DFT results

r²SCAN gives InGaAl4P2As4 (Cm) (+1% biaxial strain in the (100) plane) a lattice parameter a of 6.929 Å, a unit-cell edge length b of 12.15 Å, a c lattice constant of 7.020 Å, a theoretical density of 3.902 g cm⁻³, an average distance from each atom to its closest neighbor of 2.423 Å and a shortest center-to-vertex distance in the In coordination polyhedron of 2.550 Å.

GGA-PBEsol predicts that Li3As (Fm-3m) has a lattice parameter a of 6.078 Å, a theoretical density of 2.832 g cm⁻³ and an average distance from each atom to its closest neighbor of 2.632 Å. In the lab, Li3As (Fm-3m) shows a = 6.214 Å (powder X-ray diffraction). In the lab, Li3As (hexagonal, P63/mmc) shows a density of 2.42 g/cm³ (calculated from crystal structure).

r²SCAN gives tetragonal CaYPt2 (P4/mmm, no. 123) a lattice parameter a of 3.483 Å, a c lattice constant of 6.971 Å, a theoretical density of 10.19 g cm⁻³ and an average distance from each atom to its closest neighbor of 2.983 Å.

r²SCAN predicts that orthorhombic ZrTiGe2O8 (C222, no. 21) has a lattice parameter a of 5.315 Å, a unit-cell edge length b of 9.903 Å, a c lattice constant of 5.323 Å, a theoretical density of 4.888 g cm⁻³ and an average distance from each atom to its closest neighbor of 1.910 Å.

r²SCAN predicts that Ga2PSb (R3m) (+1.2% uniaxial strain along [0001]) has a lattice parameter a of 4.088 Å, a c lattice constant of 20.39 Å, a theoretical density of 4.930 g cm⁻³, an average distance from each atom to its closest neighbor of 2.447 Å, a shortest center-to-vertex distance in the Sb coordination polyhedron of 2.574 Å and a d_max from Sb to its first coordination shell of 2.671 Å.

r²SCAN predicts that BaMgAl2Si (Imm2) has a lattice parameter a of 4.598 Å, a unit-cell edge length b of 4.630 Å, a c lattice constant of 11.13 Å, a theoretical density of 3.416 g cm⁻³ and an average distance from each atom to its closest neighbor of 2.818 Å.

r²SCAN predicts that zinc blende AlP (F-43m, no. 216) has a lattice parameter a of 5.479 Å, a theoretical density of 2.341 g cm⁻³, an average distance from each atom to its closest neighbor of 2.372 Å, a shortest center-to-vertex distance in the P coordination polyhedron of 2.372 Å and a d_max from P to its first coordination shell of 2.372 Å. In the lab, AlP (F-43m) shows a = 5.42 Å (zinc blende) and a density of 2.38 g/cm³ (298 K).

GGA-PBEsol predicts that orthorhombic Y3PS2 (Immm, no. 71) has a lattice parameter a of 3.901 Å, a unit-cell edge length b of 5.504 Å, a c lattice constant of 11.70 Å, a theoretical density of 4.785 g cm⁻³ and an average distance from each atom to its closest neighbor of 2.740 Å.

r²SCAN predicts that monoclinic ScAlO3 (P21/m, no. 11) has a lattice parameter a of 5.166 Å, a unit-cell edge length b of 3.243 Å, a c lattice constant of 7.438 Å, a theoretical density of 3.350 g cm⁻³, an average distance from each atom to its closest neighbor of 1.849 Å and an interaxial angle β in the conventional cell of 107.4 deg. In the lab, ScAlO3 (perovskite, Pnma) shows a density of 4.28 g/cm³.

HSE predicts that tetragonal KMg4SbBi2 (P4/mmm, no. 123) has a lattice parameter a of 4.742 Å, a c lattice constant of 11.22 Å, a theoretical density of 4.450 g cm⁻³, an average distance from each atom to its closest neighbor of 3.038 Å, a shortest center-to-vertex distance in the K coordination polyhedron of 3.974 Å and a d_max from K to its first coordination shell of 4.742 Å.

r²SCAN gives Mg2Hg2ZnS5 (Cm) a lattice parameter a of 13.35 Å, a unit-cell edge length b of 4.029 Å, a c lattice constant of 9.895 Å, a theoretical density of 4.831 g cm⁻³, an average distance from each atom to its closest neighbor of 2.425 Å and an interaxial angle β in the conventional cell of 119.2 deg.

r²SCAN predicts that rhombohedral Sn4SSe3 (R-3m, no. 166) (uniaxial strain ε = -3.6% along [1-100]) has a lattice parameter a of 4.116 Å, a c lattice constant of 41.90 Å, a theoretical density of 5.897 g cm⁻³, an average distance from each atom to its closest neighbor of 2.942 Å, a shortest center-to-vertex distance in the Sn coordination polyhedron of 2.884 Å and a d_max from Sn to its first coordination shell of 3.001 Å.

r²SCAN gives tetragonal Nb2CoIr (P4/mmm, no. 123) a lattice parameter a of 2.811 Å, a c lattice constant of 3.778 Å, a theoretical density of 12.15 g cm⁻³, an average distance from each atom to its closest neighbor of 2.742 Å, a mean interatomic distance between iridium and its 12 nearest neighbouring atoms of 2.765 Å and a mean interatomic distance between cobalt and its 12 nearest neighbouring atoms of 2.765 Å.

HSE gives trigonal Ba3OS2 (P-3m1, no. 164) (uniaxial strain ε = +1.6% along [1-100]) a lattice parameter a of 4.345 Å, a c lattice constant of 10.63 Å, a theoretical density of 4.758 g cm⁻³, an average distance from each atom to its closest neighbor of 3.000 Å, a shortest center-to-vertex distance in the S coordination polyhedron of 3.143 Å and a d_max from S to its first coordination shell of 3.157 Å.

r²SCAN predicts that orthorhombic Al2AsSb (C222, no. 21) has a lattice parameter a of 5.933 Å, a unit-cell edge length b of 17.73 Å, a c lattice constant of 5.927 Å, a theoretical density of 4.005 g cm⁻³ and an average distance from each atom to its closest neighbor of 2.522 Å.

r²SCAN gives orthorhombic CaYIr2Ga (Imm2, no. 44) a lattice parameter a of 4.041 Å, a unit-cell edge length b of 5.768 Å, a c lattice constant of 8.648 Å, a theoretical density of 9.606 g cm⁻³, an average distance from each atom to its closest neighbor of 2.717 Å and a shortest center-to-vertex distance in the Ir coordination polyhedron of 2.550 Å.